Computed values

compound; symmetry; system; theory; remark; result; observed
Mg2Co2OF6; Fd-3m; -; PBE+U; -; volume per atom 12 Å³ per atom; -
Ga1 In3; #65; external pressure of 4 GPa; DFT (LDA); without LO-TO splitting; highest phonon wavenumber at q = 0 (without LO–TO splitting) 148 cm^-1; -
Co2 Mn1 Pd1; #99; +1.5% [001] uniaxial strain; DFT-PBE; -; "electronic density of states near the Fermi level (within about 0.2 eV) 1.206 states/eV per atom; spin polarization around the Fermi energy -25.37 %; maximum local spin moment 3.409 μB; energy relative to the unstrained structure 0.616 meV/atom; uniaxial normal stress (compression negative) 0.942 GPa"; -
Mg6 N1 P1 Zn2; #123; -; DFT-PBE; -; volume per atom 20 Å³ per atom; -
KLaHf2O6; P4/mmm; -; MACE-MPA-0+D3(BJ) (machine-learned potential); -; "Voigt–Reuss–Hill shear modulus 92.15 GPa; VRH Young's modulus 235.8 GPa; C11 325.5 GPa; C12 84.75 GPa; C13 107.8 GPa; C33 356.3 GPa"; -
Sr2PbGeO6; Fm-3m; -; DFT-PBEsol; -; volume per atom 13 Å³ per atom; -
tetragonal Mn2Sb; P4/nmm; -0.8% biaxial strain in the (001) plane; DFT (LDA); -; calculated band gap 0.0 eV; -
anatase titanium dioxide; -; external pressure of 12 GPa; GFN1-xTB (tight binding); -; volume per atom 9 Å³ per atom; TiO2 (I41/amd) at ambient pressure: volume = 11.35 Å³/atom (298 K, diffraction)
As1 Ga3 P2; #44; uniaxial ε_[001] = +2.4%, ε_⊥ = 0; DFT-PBE; -; electron band mass 0.06 m₀; -
Mo1 S4 Zr1; #187; -2.4% (0001) biaxial strain; GFN1-xTB (tight binding); doubtful: it relaxed to a cell whose proportions differ from the given one's by over 8%; "energy relative to the unstrained structure 12.85 meV/atom; half-trace of the in-plane stress tensor (compression negative) -4.596 GPa"; -
Si3 Zr1; #139; -; DFT-PBE; -; formation energy per atom -0.2 eV atom⁻¹; -
purple plague (AuAl₂); #225; -; DFT-PBE; -; "electronic density of states near the Fermi level (within about 0.2 eV) 0.306 states/eV per atom; mean magnitude of the group velocity on the Fermi surface 11.07 10⁵ m/s; Voigt–Reuss–Hill shear modulus 38.17 GPa; VRH Young's modulus 101.8 GPa; C11 138.1 GPa; C12 83.22 GPa"; -
Mn3 Sn1; #194; +1.6% (0001) biaxial strain; DFT-PBE; -; maximum local spin moment 1.676 μB; unstrained Mn3 Sn1 (P63/mmc): ordered moment = 3 μB (for Mn, by neutron diffraction)
manganese disulfide (MnS₂); #205; ferromagnetic (001) sheets with alternating magnetization; DFT-PBEsol; -; volume per atom 13 Å³ per atom; -
SnGe3Si2N8; Pm; -; WC; -; electron band mass 0.31 m₀; -
lithium bismuthide (Li₃Bi); #194; -; SCAN; -; volume per atom 21 Å³ per atom; -
Br1 Cl5 Cs1 Rb1 Tl2; #44; -; TPSS; -; calculated band gap 0.8 eV; -
Ga1 Pt2 Sb1; #31; -; SevenNet-0 (machine-learned potential); -; volume per atom 18 Å³ per atom; -
molybdenum ditelluride (MoTe₂); -; 2D sheet, biaxial in-plane strain ε = -0.5%; DFT-PBE; -; "reciprocal of the direction-averaged inverse hole effective mass 0.683 m₀; energy relative to the unstrained structure 0.643 meV/atom; mean in-plane 2D stress (positive = tensile) -0.511 N/m"; -
WC-type molybdenum phosphide; -; -3% (101̄0) biaxial strain; revPBE; -; lowest optical-branch frequency at the BZ center (negative for an imaginary mode) 411.0 cm^-1; -
Mg2Cd2P2BrCl; C2; -; DFT-PBE; -; "distance from chlorine to the closest atom in its first coordination shell 2.442 Å; distance from chlorine to the furthest atom in its first coordination sphere 2.442 Å"; -
B1 Fe1 Ni1 P1; #6; external pressure of 6 GPa; DFT-PBE; -; electronic density of states near the Fermi level (within about 0.2 eV) 0.539 states/eV per atom; -
C1 Ge1 Si2; #115; +2% [110] uniaxial strain; GFN1-xTB (tight binding); -; calculated band gap 0.4 eV; -
alpha-potassium borohydride; #216; +2% [110] uniaxial strain; HSE06@PBE; -; calculated band gap 7.4 eV; -